DFT results

Ge₂As₂S₅ (No. 164)
functional: LDA (VWN)
calculated band-gap energy: 0.60 eV

RhCu₄Al₅ (No. 83)
functional: PET-OMAD-S (machine-learned potential)
remark: doubtful: it relaxed to a cell whose proportions differ from the given one's by over 8%
bulk modulus K: 131 GPa

W₂V₂CN₃ (No. 6), with the lattice vectors of Nb₂V₂CN₃
functional: PBEsol+DMFT
largest screened d-shell local moment in the paramagnetic phase: 0.440 μB
largest instantaneous d-shell magnetic moment: 1.813 μB
quasi-particle mass in units of the bare band mass: 1.344

VOsPt₂ (No. 123)
functional: DFT-r2SCAN
magnetic moment per atom: 0.13 μB per atom

TaNb₂Mo₅ (No. 139), -1% (001) biaxial strain
functional: DFT-HSE06
DOS near EF (about ±0.2 eV): 0.446 states/eV per atom
strain energy: 5.410 meV/atom
average of the two in-plane principal stresses (tension taken as positive): -5.407 GPa

BaSrCa2P2O (I4mm)
functional: DFT-HSE06
unit-cell parameter a: 4.600 Å
c lattice constant: 16.29 Å
density: 3.692 g cm⁻³
nearest-neighbor distance averaged over all atoms: 2.667 Å
shortest P–neighbor distance in the first coordination shell: 3.086 Å
first-shell P bond distance (max.): 3.355 Å

K₂Na₂SiCN₄ (No. 8)
functional: r2SCAN+D4
remark: doubtful: it includes the strain energy of another functional's geometry
enthalpy of mixing ΔH_mix from the C2/m end members K₄SiCN₄ and Na₄SiCN₄: 50.85 meV/atom

LaTiGaGe₂ (No. 119)
functional: PET-OMat-S (machine-learned potential)
elastic stiffness constant C44: 32.80 GPa
Poisson's ratio (Hill): 0.291
longitudinal sound velocity vl (polycrystalline): 4.401 km/s
polycrystalline shear wave velocity: 2.390 km/s
θD from the mean sound velocity: 289.3 K

LiVF6 (C2/m), -1.2% uniaxial strain along [001]
functional: DFT-PBEsol
static dielectric constant ε0: 8.0

Al₃PAsSb (No. 8)
functional: PET-OMat-S (machine-learned potential)
θD from the mean sound velocity: 371.7 K

InGa₅As₆ (No. 157), under uniaxial strain of +1.5% in the [112̄0] direction
functional: GFN1-xTB (tight binding)
remark: without LO-TO splitting
highest optical phonon frequency at Γ: 239 cm^-1

Sb3GaS4Te2 (Cm)
functional: HSE06+D3(BJ)
calculated band-gap energy: 1.07 eV

BSe (No. 42)
functional: rVV10
cell volume per atom: 16.8 A^3/atom

KAlSiO₄ (No. 82)
functional: HSE06+BSE
binding energy Eb of the lowest-energy direct exciton: 1.090 eV
n_BSE(589 nm): 1.588
experiment: KAlSiO4 (kalsilite, P63): refractive index 1.542 (at 589 nm)

ZrCoNiSi2 (I-4m2), +2% uniaxial strain along [001]
functional: DFT-PBEsol
calculated band-gap energy: 0.00 eV

Sr2Mn2OTe2F2 (I4/mmm), -1.5% uniaxial strain along [110], other dimensions held
functional: DFT-PBEsol
remark: without LO-TO splitting
highest optical phonon frequency at Γ: 362 cm^-1

In₇PAs₅Sb (No. 160)
functional: DFT-r2SCAN
remark: doubtful; metallic, and in good metals electrons carry most of the heat; the lattice part leaves out scattering by electrons, so may be too high
lattice contribution to the c-axis thermal conductivity at 300 K: 11.33 W/mK

SnPbGe₄ (No. 44), strained +2.25% in shear between [010] and [100]
functional: PET-OMAD-S (machine-learned potential)
minimum optical phonon frequency ω_min at the Γ point (imaginary modes negative): 32.93 cm^-1

cristobalite-type BPO4 (I-4)
functional: DFT-PBEsol
remark: doubtful: two programs disagree under PBEsol
αc at 300 K: -2.653 ppm/°C
experiment: linear thermal expansion coefficient 2.1 10⁻⁶/K (low-cristobalite type, along c, 298 to 1173 K, powder XRD)

HfZrPtS6 (P3m1), +2.25% biaxial strain in the (0001) plane
functional: DFT (LDA)
strain energy: 11.69 meV/atom
average of the two in-plane principal stresses (tension taken as positive): 4.155 GPa

ZrPdGe (No. 189)
functional: DFT-PBEsol
bulk modulus K: 165 GPa

Mg₃Pt₆CoNi₂ (No. 12)
functional: HSE03
remark: doubtful
cell volume per atom: 14.5 A^3/atom

Ti₅Pt (No. 65)
functional: DFT-r2SCAN
bulk modulus K: 140 GPa

CaMo₂O₅ (No. 11), +3% (100) biaxial strain
functional: DFT-PBEsol
remark: doubtful: it relaxed to a cell whose proportions differ from the given one's by over 8%
cell volume per atom: 13.1 A^3/atom

K3ScCl6 (R-3)
functional: MACE-MPA-0 (machine-learned potential)
formation energy per atom: -2.18 eV/atom

Mo2SbP (Pmn21)
functional: DFT-PBEsol
θD from the mean sound velocity: 386.2 K

Cu2GaAlSe4 (I-4), +1.8% shear strain between [110] and [001]
functional: DFT-HSE06
remark: without LO-TO splitting
highest optical phonon frequency at Γ: 355 cm^-1

CaZrO₃ (No. 148)
functional: r2SCAN+rVV10
cell volume per atom: 13.5 A^3/atom
experiment: CaZrO3 (Pm-3m): volume 12.99 Å³/atom (diffraction)

SbAsTe₃ (No. 8)
functional: r2SCAN+D3(BJ)
calculated lowest direct bandgap: 0.457 eV

CuHg2GaTe3S (Cm)
functional: DFT-r2SCAN
mean nearest-neighbour (NN) distance of tellurium for a coordination number of 4: 2.727 Å

ordered Mg₀.₃₇₅Cd₀.₁₂₅Zn₀.₅S (No. 156)
functional: DFT-HSE06
calculated band-gap energy: 2.91 eV

Li₂PtO₃ (No. 12), under uniaxial strain of +1.5% in the [100] direction
functional: PET-OMAD-S (machine-learned potential)
cell volume per atom: 9.3 A^3/atom